MgPb₃Sn₂S₆ (P3m1, no. 156) / SG4 / atomic volume 23.5 Å³ per atom
Al₂Se₅ (C2/m, no. 12), at 3 GPa / PET-MAD-S 1.6+D3(BJ) (machine-learned potential) / atomic volume 22.6 Å³ per atom
Ti₄CoAl₃ (Cm, no. 8), (001) biaxial strain, ε = +1% / DFT (PBEsol) / atomic volume 15.2 Å³ per atom
Pb₂Cd₆Se₄Te₃S (Fmm2, no. 42) / r2SCAN meta-GGA / atomic volume 33.2 Å³ per atom
C2Cl4N3P (Cmcm), at 2 GPa / r2SCAN+D3(BJ) / atomic volume 17.3 Å³ per atom
VSiCSn (Pmm2, no. 25) / PET-OMat-S (machine-learned potential) / atomic volume 18.1 Å³ per atom
Y₄CoCuS₂ (Amm2, no. 38), (001) biaxial strain, ε = -1.5% / r2SCAN meta-GGA / atomic volume 20.7 Å³ per atom
Fe₅Ni₆Ga (C2/m, no. 12) / DFT (PBEsol) / atomic volume 10.9 Å³ per atom
C₁₂O₁₂Ru₄S₄ (I4̄3m, no. 217) / optB88-vdW / atomic volume 15.7 Å³ per atom
ScMnNi₄ (F4̄3m, no. 216) / rMS-RPBEl / atomic volume 12.8 Å³ per atom
B₆Sb (R3̄m, no. 166) / PBEsol+D3(BJ) / atomic volume 10.0 Å³ per atom
GaBP₂ (P3m1, no. 156), (112̄0) biaxial strain, ε = +1.6% / r2SCAN meta-GGA / atomic volume 16.2 Å³ per atom
Ba₃ZrTiRuO₉ (Amm2, no. 38) / MACE-MPA-0 (machine-learned potential) / atomic volume 14.0 Å³ per atom
MgIrF₆ (R3̄, no. 148) / r2SCAN meta-GGA / atomic volume 12.5 Å³ per atom
3C-elemental silver, (110) biaxial strain, ε = -1.5% / MS-B86bl / atomic volume 16.9 Å³ per atom; vs observed: unstrained Ag (Fm-3m): volume 16.87 Å³/atom (diffraction)
AgHgCdSiS₄ (I4̄, no. 82) / BLYP / atomic volume 26.5 Å³ per atom
Y₂AuPd₃ (P4mm, no. 99), ε_[100] = +0.5%, uniaxial / HISS / atomic volume 19.7 Å³ per atom
Fe₂Pt₃Cu₂ (C2/m, no. 12) / MACE-MPA-0 (machine-learned potential) / atomic volume 13.7 Å³ per atom
zinc telluride (ZnTe) (R3m, no. 160) / HSE06 hybrid DFT / atomic volume 29.0 Å³ per atom; vs observed: ZnTe (F-43m): volume 28.08 Å³/atom (diffraction)
Ca₂La₂Pd₂CuAg (Cm, no. 8), at 1 GPa / DFT (PBEsol) / atomic volume 23.9 Å³ per atom
TaNb₂VO₁₀ (Cm, no. 8) / DFT (PBEsol) / atomic volume 13.1 Å³ per atom
AuIn₂SnBi (P3m1, no. 156) / MACE-MPA-0 (machine-learned potential) / atomic volume 28.4 Å³ per atom
UIr₂Ge₂ (I4/mmm, no. 139), (001) biaxial strain, ε = +2% / CHGNet 0.3.0 (machine-learned potential) (remark: not the ground state) / atomic volume 17.9 Å³ per atom
Cd₄Sn₂STe₅ (P3m1, no. 156) / r2SCAN meta-GGA / atomic volume 28.0 Å³ per atom